Calculated properties

formula & space group & system & theory & remark & result & measured \\
\hline
Ba5As2 & C2/c & (001) surface, 12.9 Å film & r²SCAN & - & work function 2.41 eV & - \\
Pd$_{6}$AgSb & P4/mmm & substitutional cadmium on the silver site (Cd$_{\mathrm{Ag}}$), 1 in 4 & r²SCAN & - & lattice constant a 5.610 Å; lattice constant c 4.033 Å; mean distance from the doped site to its 12 nearest neighbours 2.828 Å; change in volume per atom 0.341 % & - \\
AgCu2 & I4/mmm & - & BLYP & - & density of states within about 0.4 eV of the Fermi level 0.288 states/eV per atom & - \\
NaMoIn$_{2}$F$_{6}$ & P4/mmm & - & r²SCAN & - & largest spin moment on one atom 2.552 μB & - \\
Ti2MoPd & P4/mmm & Hf substituting for Mo, 1 in 8 & HSE & - & substitution energy 0.91 eV & - \\
Au4Al & Cmmm & (010) surface, 19.5 Å film & MS-B86bl & - & work function 4.90 eV & - \\
Ag$_{7}$In$_{3}$ & C2/m & (100) slab, 14.6 Å film & BEEF-vdW & doubtful & density of states within about 0.2 eV of the Fermi level 0.353 states/eV per atom & - \\
Ta$_{4}$MoC$_{4}$ & I4/m & (100) slab, 10.4 Å film & HSE & - & work function 3.56 eV & - \\
ScZrIn & I4mm & - & r²SCAN & - & volume 22.9 Å³ per atom & - \\
linzhiite (iron disilicide) & - & - & r²SCAN & - & lattice constant a 2.680 Å; lattice constant c 5.106 Å; density 5.072 g/cm³; mean distance to the nearest neighbour 2.340 Å; shortest distance between two atoms 2.336 Å & a = 2.692, c = 5.14 Å (tetragonal), density 4.74 g/cm³ (tetragonal, 298 K) \\
PtAu8Ag6 & R-3 & - & GGA-PBEsol & without LO-TO splitting & top optical phonon 178 cm⁻¹ & - \\
Cs$_{2}$Te$_{3}$ & Cmc2$_{1}$ & (110) slab, 20.6 Å film & GGA-PBEsol & - & ionization potential 4.06 eV & - \\
LaNi$_{2}$Si$_{2}$ & P4/nmm & (100) slab, 4.0 Å film & r²SCAN & - & mean distance to the nearest neighbour 2.367 Å; distance between the film's outermost nuclei 2.051 Å; shortest distance between two atoms 2.260 Å & - \\
Mg$_{4}$Zr$_{4}$ZnCd & Cmmm & - & GGA-PBEsol & - & energy of formation -0.06 eV per atom & - \\
MnFe$_{4}$Ni & Amm2 & - & GGA-PBEsol & - & net moment 1.89 μB per atom & - \\
Sr$_{3}$Au$_{2}$Sn & P4/mmm & - & GGA-PBEsol & - & density of states within about 0.2 eV of the Fermi level 0.529 states/eV per atom; shear modulus (Hill average) 22.39 GPa; Young's modulus (Hill average) 57.14 GPa; elastic constant C11 71.20 GPa; elastic constant C12 24.57 GPa; elastic constant C13 31.93 GPa & - \\
MgCd$_{3}$S$_{3}$Te & Cm & neutral cadmium vacancy defect (Vac$_{\mathrm{Cd}}$) (site 5 of 6), 32-atom cell, from the pure elements & r2SCAN+D4 & - & defect formation energy 3.72 eV & - \\
ScNi$_{6}$P$_{4}$ & P$\bar{6}$m2 & neutral phosphorus vacancy defect (Vac$_{\mathrm{P}}$) (6-fold site), 33-atom cell & HISS & - & density of states within about 0.4 eV of the Fermi level 0.302 states/eV per atom & - \\
Ca$_{2}$Ag & P$\bar{6}$2m & - & r²SCAN & - & lattice constant a 8.255 Å; lattice constant c 4.665 Å; density 3.402 g/cm³; mean distance to the nearest neighbour 3.203 Å; shortest distance between two atoms 3.113 Å & - \\
PdAu2Sn4 & C2/m & (010) surface, 4.2 Å film & HSE & - & density of states within about 0.2 eV of the Fermi level 0.448 states/eV per atom & - \\
Y$_{5}$PdIn$_{4}$ & P4/mmm & (101) slab, 10.3 Å film & r²SCAN & - & work function 3.57 eV & - \\
YbMgGe & Pnma & - & MS-PBEl & - & density of states within about 0.4 eV of the Fermi level 0.131 states/eV per atom & - \\
Ti$_{2}$WRu & P4/mmm & (110) slab, 10.9 Å film & r2SCAN+SOC & - & surface energy 2.82 J/m² & - \\
Sn$_{3}$Ge$_{2}$Si$_{3}$ & P3m1 & neutral silicon vacancy defect (Vac$_{\mathrm{Si}}$) (site 3 of 3), 32-atom cell & GGA-PBEsol & - & density of states within about 0.4 eV of the Fermi level 0.253 states/eV per atom & - \\
Sr$_{2}$Ca$_{2}$MgAg & P$\bar{1}$ & - & GGA-PBEsol & - & volume 36.4 Å³ per atom & - \\
Sb$_{3}$O$_{4}$Cl & P2/c & neutral antimony vacancy defect (Vac$_{\mathrm{Sb}}$) (3-fold site), 32-atom cell, from the pure elements & r²SCAN & - & defect formation energy 4.10 eV & - \\
YCuAs$_{2}$ & C2/m & - & r²SCAN & - & density of states within about 0.4 eV of the Fermi level 0.192 states/eV per atom & - \\
HP2-silicon(IV) sulfide & - & substitutional rhenium on the silicon site (Re$_{\mathrm{Si}}$) (site 3 of 3), 1 in 12 & HSE & - & lattice constant a 7.496 Å; lattice constant b 7.635 Å; lattice constant c 15.38 Å; mean distance from the doped site to its 4 nearest neighbours 2.238 Å; change in volume per atom 2.949 % & - \\
TiPt$_{4}$ & - & (001) thin film, about 14 Å thick (on the ordered crystal's own axes), with Ir for the outermost Pt & OFR2 & - & work function 4.75 eV & - \\
ZrSnSiGeO$_{8}$ & I$\bar{4}$m2 & - & r²SCAN & - & volume 11.3 Å³ per atom & - \\
pyrochlore scandium pyrosilicate & Fd$\bar{3}$m & - & SevenNet-0 (machine-learned potential) & - & volume 9.4 Å³ per atom & Sc2Si2O7 (C2/m): volume 11.47 Å³/atom (diffraction) \\
PdSe$_{6}$Br$_{2}$ & P$\bar{1}$ & neutral bromine vacancy defect (Vac$_{\mathrm{Br}}$), 27-atom cell, from the pure elements & r2SCAN+D3(BJ) & - & defect formation energy 2.33 eV & - \\